We ran LDA on COS in R3m (at 1 GPa) (remark: without LO-TO splitting) and found that its highest phonon wavenumber at q = 0 (without LO–TO splitting) is 2031 cm-1. In experiments on COS (R3m), the highest zone-centre phonon is 2004 cm⁻¹ (film, 65 K, infrared transmission at normal incidence).
When VCo3 in No. 194 (under biaxial strain of +1.5% in the (0001) plane) is calculated with MEAM (force field), the volume is 11.4 Å3/atom. Measurements on unstrained VCo3 (P6/mmm) find a volume of 11.21 Å³/atom (diffraction).
We ran mBEEF on Mn2N in P-31m (spins parallel) and found that its net magnetic moment μ is 1.56 μB/atom.
When V5Ga4 in No. 139 is calculated with PET-OMat-S (machine-learned potential), the volume is 14.3 Å3/atom.
We ran PBEsol on auricupride (Cu3Au) (remark: doubtful) and found that its average electron speed at the Fermi level is 8.251 10⁵ m/s.
We ran LDA on NaGaBi in C2/m (remark: doubtful: it includes the strain energy of another functional's geometry) and found that its ΔHf is -0.18 eV/atom.
We ran HSE06+D3(BJ) on MnFeSe2 in P-4m2 (+3% uniaxial strain along [001], other dimensions held) and found that its DOS near EF (about ±0.2 eV) is 0.224 states/eV per atom, its DOS spin polarization near EF is 91.63 % and its maximum atom-resolved spin moment is 3.977 Bohr magnetons.
We ran HISS+SOC on PbHg4SeTe4 in Imm2 (on the lattice of CdHg4SeTe4) and found that its calculated direct band gap is 1.290 eV.